Calculated properties

When rubidium iron selenide (RbFe2Se3) (space group No. 63) (on the lattice of CsFe2Se3) is calculated with GGA-PBE (remark: doubtful), the electronic density of states near the Fermi level (within about 0.4 eV) is 0.675 states/eV per atom.

When Fe2CoMn2 intermetallic (space group No. 107) is calculated with DFT-LDA, the net magnetization is 1.77 μB/atom.

When silver copper sulfide (AgCuS2) (space group No. 14) is calculated with GGA-PBE, the unit cell dimension a is 5.574 angstrom, the b is 4.769 angstrom, the c-axis lattice parameter is 6.108 angstrom, the volumetric mass density is 4.922 g/cc, the average nearest-neighbor distance ⟨dNN⟩ is 2.325 angstrom and the β (conventional cell) is 101.8 °.

When Pt2SeTe3 (space group No. 6) is calculated with PW91, the E_form is -0.27 eV atom⁻¹.

When CdTiO2Se (space group No. 123) is calculated with r²SCAN, the electronic density of states near the Fermi level (within about 0.2 eV) is 0.118 states/eV per atom.

We ran GGA-PBE on CsNaCd8Bi6 intermetallic (space group No. 47) (+0.75% biaxial strain in the (001) plane) and found that its average volume per atom is 33.7 Å3/atom.

We ran PET-OMAD-S (machine-learned potential) on Mo6PbSn (space group Pm-3) and found that its average volume per atom is 16.5 Å3/atom.

When chromium selenide (CrSe) (space group No. 225) (at 3 GPa) is calculated with SevenNet-0 (machine-learned potential), the average volume per atom is 18.8 Å3/atom. When CrSe (P63/mmc) at ambient pressure is measured, the volume is 17.69 Å³/atom (diffraction).

We ran GGA-PBEsol on KLaHfRuO6 (space group No. 216) and found that its volumetric mass density is 7.271 g/cc, its average nearest-neighbor distance ⟨dNN⟩ is 2.134 angstrom, its unit cell dimension a is 7.967 angstrom and its average nearest-neighbor distance at the 6-coordinate Ru site is 1.953 angstrom.

We ran GGA-PBEsol on Ga3PAs2 (space group No. 44) and found that its average volume per atom is 21.8 Å3/atom.

We ran PET-MAD-S 1.6 (machine-learned potential) on potassium hafnium oxide (K2Hf2O5) (space group No. 52) and found that its average volume per atom is 15.0 Å3/atom.

We ran GGA-PBEsol on gallium lutetium oxide (GaLuO3) (space group No. 161) and found that its computed Eg is 3.39 eV.

We ran PET-OMAD-S+D3(BJ) (machine-learned potential) on AlBNAs (space group P-6m2) and found that its E_form is -0.14 eV atom⁻¹.

We ran LDA+U on barium vanadium chromium oxide (Ba2VCrO6) (space group No. 123) and found that its net magnetization is 0.30 μB/atom.

We ran GGA-PBE on rubidium manganese telluride (RbMnTe2) (space group No. 119) (+3% biaxial strain in the (100) plane) and found that its net magnetization is 1.00 μB/atom.

When Ga3Al2N5 (space group I-4m2) (+1% uniaxial strain along [001]) is calculated with PET-MAD-S 1.6 (machine-learned potential), the average volume per atom is 11.0 Å3/atom.